| formula | space group | case | method | remark | result | experiment |
|---|---|---|---|---|---|---|
| tetragonal Be1 Ge2 Mg1 P4 | I-4, #82 | +2% biaxial strain in the (110) plane | DFT-PBEsol | without LO-TO splitting | maximum zone-center phonon frequency (no LO-TO splitting) 512 cm-1 | - |
| tetragonal Ir1 Ni1 | P4/mmm, #123 | - | DFT-PBEsol | - | cell volume per atom 12.3 Å^3/atom | - |
| triclinic As1 B2 Cs6 P3 | P1, #1 | - | hybrid DFT (HSE06) | - | calculated bandgap energy 2.35 eV | - |
| monoclinic K3 Na1 O10 Te4 | Pm, #6 | - | DFT (r2SCAN) | - | conduction-band effective mass 1.17 m0 | - |
| TaZr3C4 | Pm-3m | - | r2SCAN-L | - | cell volume per atom 12.5 Å^3/atom | - |
| trigonal C1 Cu1 Nb2 S2 | P3m1, #156 | -1.5% biaxial strain in the (11-20) plane, other dimensions held | PET-OMat-S (machine-learned potential) | without LO-TO splitting | maximum zone-center phonon frequency (no LO-TO splitting) 619 cm-1 | - |
| Ti3GeN2 | P63/mmc | - | DFT-PBEsol | - | elastic constant C<sub>33</sub> 365.3 GPa; elastic constant C<sub>44</sub> 151.1 GPa; VRH Poisson's ratio 0.249; longitudinal sound speed in the polycrystalline material 8.013 km/s; S-wave velocity of the polycrystalline material 4.633 km/s; θ<sub>D</sub> from elastic constants 680.8 K | - |
| BaCu2O2 | I41/amd | +4.5% shear strain between [100] and [001] | DFT (LDA) | - | calculated bandgap energy 1.34 eV | - |
| monoclinic Ga4 O7 Sr1 | C2/c, #15 | - | hybrid DFT (HSE06) | - | calculated bandgap energy 4.35 eV | - |
| cubic Mo1 O4 Sn1 | P2<sub>1</sub>3, #198 | - | DFT (r2SCAN) | without LO-TO splitting | maximum zone-center phonon frequency (no LO-TO splitting) 933 cm-1 | Mo1 O4 Sn1 (P213): highest zone-centre phonon 911 cm⁻¹ (nanostructure, Raman) |
| rhombohedral Cr1 Cu1 Si2 Te6 | R3, #146 | - | DFT (LDA) | - | density of states N(E) averaged over approximately E<sub>F</sub> ± 0.4 eV 0.524 states/eV per atom; spin polarization P close to the Fermi level 3.32 %; maximum spin magnetic moment on a single atom 2.687 μ_B | - |
| tetragonal Pd2 Rh1 Sn1 | P4/mmm, #123 | - | optB88-vdW | - | formation energy per atom -0.35 eV per atom | - |